Calculated properties

Experimentally, CO2 (Pa-3) has a volume of 14.82 Å³/atom (150 K, diffraction). At the vdW-DF2 level, carbon dioxide (CO2) [No. 60] shows a volume of 14.7 Å³/atom. According to r²SCAN, SrFeBi2O6 [No. 146] (uniaxial strain ∥ [0001]: +2%) has a volume of 14.8 Å³/atom. According to PBEsol+DMFT, CoV [No. 221] (uniaxial strain ∥ [110]: -0.5%) has a largest lasting moment of a d shell in the paramagnet of 0.738 μB, a largest instantaneous moment of a d shell of 1.955 μB and a mass enhancement of the quasiparticles of 2.052. At the TM level, MgSb2 [No. 64] shows a volume of 27.4 Å³/atom. At the r²SCAN level, Mg3Nb6O11 [P-3m1] (-1.5% biaxial strain in the (0001) plane) shows a calculated smallest direct gap of 0.984 eV. At the LDA level, silver selenogallate (AgGaSe2) [No. 166] shows a density of states within about 0.2 eV of the Fermi level of 0.074 states/eV per atom, an elastic constant C11 of 81.89 GPa, an elastic constant C12 of 33.56 GPa, an elastic constant C13 of 38.08 GPa, an elastic constant C33 of 236.3 GPa and an elastic constant C44 of 0.45 GPa. According to EAM (force field), W5Mo7 [No. 10] has a shear modulus (Hill average) of 137.4 GPa, a Young's modulus (Hill average) of 356.5 GPa, a Poisson's ratio (Hill average) of 0.297, a longitudinal speed of sound in a polycrystal of 5.850 km/s, a transverse speed of sound in a polycrystal of 3.142 km/s and an elastic Debye temperature of 416.1 K. At the PBEsol level, Ta2Fe3Ni [No. 166] (magnetic moments in a 120° arrangement) (remark: doubtful) shows a density of states within about 0.2 eV of the Fermi level of 1.588 states/eV per atom. Measurements on unstrained LuVO4 (I41/amd) find a band gap of 3.87 eV (luminescence excitation spectra). At the PBEsol level, scheelite lutetium vanadate (-0.8% (001) biaxial strain) shows a calculated smallest direct gap of 2.517 eV. At the r2SCAN+D3(BJ) level, silicon(IV) fluoride (SiF4) [No. 15] (+2% (001) biaxial strain) (remark: doubtful) shows a hole mass (harmonic mean over directions) of 7.105 m_e. According to r²SCAN, BaOsSbO6 [No. 149] has a largest spin moment on one atom of 2.136 μB and a median energy of the optical transitions of 7.430 eV. At the vdW-DF-C09 level, MgTi3Cu4 [No. 166] (remark: doubtful: it includes the strain energy of another functional's geometry) shows an energy of formation of -0.04 eV/atom. According to HLE17, chalcopyrite magnesium silicon arsenide (-4.5% (100) biaxial strain, out-of-plane dimension fixed) has a median energy of the optical transitions of 5.001 eV. According to HSEsol+SOC, RuCoAg2Al6 [No. 156] (-2.4% (10-10) biaxial strain) has a density of states within about 0.2 eV of the Fermi level of 0.271 states/eV per atom, an energy relative to the unstrained cell of 14.99 meV/atom and a mean in-plane stress, positive in tension of -6.538 GPa. According to r²SCAN, Co2Pt4Ni3 [No. 12] has a net moment of 0.87 μB/atom. According to r²SCAN, Mn3FeAl4 [No. 123] (uniaxially strained by -4.5% along [001], zero transverse strain) has a density of states within about 0.2 eV of the Fermi level of 0.549 states/eV per atom, a spin polarisation near the Fermi level of -59.20 % and a largest spin moment on one atom of 2.289 μB. At the MACE-MPA-0 (machine-learned potential) level, MoPtCo [No. 11] shows an energy of formation of -0.15 eV/atom. At the HISS+SOC level, Sn3S [No. 182] shows a calculated band gap of 0.00 eV. According to LDA, YPd5Al4 [P4/mmm] (remark: doubtful) has a density of states within about 0.2 eV of the Fermi level of 0.400 states/eV per atom. According to PET-OMat-S (machine-learned potential), Fe2Co5Ni [No. 139] (remark: without LO-TO splitting) has a top optical phonon of 289 cm-1. At the PBEsol level, MnFe3Ni12 [No. 123] (uniaxial strain ∥ [110]: +1%) shows a lattice constant a of 3.513 Å, a lattice constant c of 13.89 Å, a density of 8.974 g/cm³, a mean distance to the nearest neighbour of 2.458 Å, a shortest distance from Ni to its first shell of neighbours of 2.448 Å and a longest distance from Ni to its first shell of neighbours of 2.496 Å. According to HSE06, Fr3KBr4 [Cmmm] (remark: doubtful) has a hole mass (harmonic mean over directions) of 1.400 m_e. According to PBEsol+DMFT, VW2S6 [No. 8] (with the lattice vectors of TaW2S6) has a largest lasting moment of a d shell in the paramagnet of 0.306 μB, a largest instantaneous moment of a d shell of 1.809 μB and a mass enhancement of the quasiparticles of 1.230. According to r²SCAN, W16AgAu [No. 12] has a density of states within about 0.4 eV of the Fermi level of 0.655 states/eV per atom. According to r²SCAN, zirconium dialuminide (ZrAl2) [No. 141] has a density of states within about 0.4 eV of the Fermi level of 0.312 states/eV per atom. At the r2SCAN+D3(BJ) level, HfZr2S3Te3 [No. 8] (+2.4% (001) biaxial strain) shows a lattice constant a of 20.18 Å, a lattice constant b of 3.877 Å, a lattice constant c of 6.441 Å, a density of 5.560 g/cm³, a mean distance to the nearest neighbour of 2.660 Å and a shortest distance from S to its first shell of neighbours of 2.495 Å. According to r2SCAN+D3(BJ)-ATM, C4H10N2O4 [Pccn] (+2% biaxial strain in the (010) plane, other dimensions held) (remark: doubtful: the cell isn't fully relaxed) has a calculated band gap of 5.66 eV. According to LDA, FeTeCl7 [No. 1] (remark: doubtful) has a mean electron mass of 6.50 m_e. According to WC, CdZn3SnO6 [No. 160] (sheared by +2.25% between the [1-100] and [0001] axes) has an energy relative to the unstrained cell of 0.602 meV/atom and a shear stress of 0.685 GPa. According to MS1, La2Y3ScO9 [No. 156] has a hole mass (harmonic mean over directions) of 2.713 m_e. At the HSE12 level, TiTaIrNi5 [Pmm2] (-0.5% biaxial strain in the (010) plane) (remark: doubtful) shows a density of states within about 0.2 eV of the Fermi level of 0.186 states/eV per atom. At the PBEsol level, Mg3WO6 [No. 146] (remark: without LO-TO splitting) shows a top optical phonon of 804 cm-1.